Calculations on marcasite-type RuSb2 (space group Pnnm) with DFT-r2SCAN yield a formation energy from the elements of -0.3 eV atom⁻¹. Experiment gives it a formation enthalpy of -50.39 kJ/mol (powder, high-temperature direct synthesis calorimetry). Calculations on tetragonal KLaSn2O6 (space group #123) ((001) plane strained biaxially by +2.4%) with DFT-r2SCAN yield a cell length a of 4.152 Å, a c-axis lattice parameter of 8.058 Å, a mass density of 6.113 g/cm3, a mean NN distance of 2.205 Å, a shortest bond length from Sn to its first coordination sphere of 1.994 Å and a first-shell Sn bond distance (max.) of 2.094 Å. Calculations on cubic titanium disilicide (space group #225) with DFT-PBEsol yield a cell volume per atom of 17 Å3/atom. Experimentally, TiSi2 (Fddd) has a volume of 14.14 Å³/atom (diffraction). Calculations on CuPt-type In0.5Al0.5P ((0001)-plane biaxial strain: -4.5%, cell clamped out of plane) with PET-OMAD-S (machine-learned potential) yield an elastic strain energy of 55.27 meV atom⁻¹ and a mean in-plane stress σ_∥ (positive = tensile) of -9.504 GPa. With PBE+D3(BJ), we obtain for wurtzite magnesium oxide (uniaxial strain ε = -0.8% along [1-100]) an elastic strain energy of 0.288 meV atom⁻¹ and a uniaxial stress (tension positive) of -0.925 GPa. Calculations on orthorhombic RbGd2Ag3Te5 (space group #63) with PBE+U yield a maximum local spin moment of 6.890 μ_B. Calculations on trigonal ordered AlTe0.5Se0.25S0.25 (space group #156) ((0001) plane strained biaxially by -1.5%) with PBE+D3(BJ) yield a calculated electronic band gap of 0.8 eV. Calculations on monoclinic Ti2HfMoC4 (space group #12) (uniaxial strain ε = -1.2% along [010]) with DFT (LDA) yield a mean density of states in a window of roughly ±0.2 eV centred on E_F of 0.341 states/eV per atom, an elastic strain energy of 2.349 meV atom⁻¹ and a uniaxial stress (tension positive) of -5.980 GPa.